Calculated properties

compound; space group; functional; remark; energy of formation [eV/atom]; measured
dicesium carbonate (Cs2CO3); P21/c, no. 14; BEEF-vdW; -; -1.78; formation enthalpy -277.4 kcal/mol
TlCr5Se8; C2/m, no. 12; r²SCANh; -; -0.90; -
gamma-CsPbI3; Pnma; rev-vdW-DF2; -; -1.03; formation enthalpy -538.9 kJ/mol (solution calorimetry in DMSO)
Ca2Mg5Si8O22(OH)2; C2/m; RPBE; -; -2.58; formation enthalpy -12303 kJ/mol (tremolite, 298.15 K)
PbVO2(SeO3)F; Pbca, no. 61; PBE0; -; -1.74; -
CaC2-type cerium dicarbide; -; HSEsol; -; -0.23; formation enthalpy -97.1 kJ/mol (tetragonal, 298 K)
molybdenum(II) iodide (MoI2); Cmce, no. 64; BEEF-vdW, with its ensemble's spread; -; -0.35; formation enthalpy -105 kJ/mol, or -0.363 eV/atom
K3Ta2AsS11; Cc, no. 9; hybrid DFT (HSE06); -; -0.92; -
cubic CaZrO3; Pm-3m; PBE+D3; -; -3.19; CaZrO3 (Pnma): formation enthalpy -1765.2 kJ/mol (298 K)
2MC-Sb5O7I; -; r²SCAN+D4; -; -1.33; -
Lu5Ge3; P63/mcm, no. 193; revPBE; -; -0.75; formation enthalpy -745 kJ/mol (give or take 0.023, at 298 K)
CsCl-type ScPt; -; DFT (LDA); -; -1.24; formation enthalpy -209.6 kJ/mol
RbInS2; C2/c, no. 15; DFT (PBE); -; -0.96; -
Sc2Co; I4/mcm; DFT (PBE); -; -0.26; formation enthalpy -80.09 kJ/mol (powder, direct synthesis calorimetry)
La3CuO2S3; Pnma, no. 62; rev-vdW-DF2; -; -2.56; -
La3CuGeSe7; P63, no. 173; HSE06+D3; -; -1.67; -
perrhenic anhydride (Re2O7); P212121, no. 19; B3LYP; it relaxed far from the starting structure; -1.65; formation enthalpy -1245 kJ/mol (298 K)
α-cuprous azide; -; revTPSS; -; 0.76; formation enthalpy 279.07 kJ/mol
Sr2CuO2Cl2; I4/mmm; PBE0; -; -2.23; -
hexagonal Laves phase CaMg2; -; vdW-DF2; -; -0.14; formation enthalpy -39.4 kJ/mol (Laves phase, 298 K, acid solution calorimetry)
vacancy-ordered double perovskite rubidium hexabromostannate(IV); Fm-3m, no. 225; PBE0; -; -1.33; -
Na2Ti2As2O; I4/mmm, no. 139; DFT (PBEsol); -; -1.28; -
tetragonal scheelite bismuth vanadium tetraoxide; -; revTPSS; -; -1.95; -
BaEu2ZnO5; Pnma, no. 62; r²SCANh; -; -2.77; -
kotoite-type trinickel diborate; -; r²SCAN+U; -; -1.90; -
argyrodite-type Ag8SiS6; Pna21, no. 33; DFT (PBE); it relaxed far from the starting structure; -0.21; -
Bi4O3(BO3)2; P21/c, no. 14; r²SCAN+rVV10, corrected for spin-orbit coupling; -; -1.69; -
KSb5S8; Pc, no. 7; DFT (PBE); -; -0.41; -
Mn2Mo3O8; P63mc, no. 186; SCAN; -; -2.09; -
Ba2GaSe4; P21/c; vdW-DF-cx; -; -1.48; -
TlTaS3; Pnma; optB86b-vdW; -; -0.86; -
rutile FeF2; P42/mnm; DFT (PBEsol); -; -1.86; formation enthalpy -711.3 kJ/mol (298 K)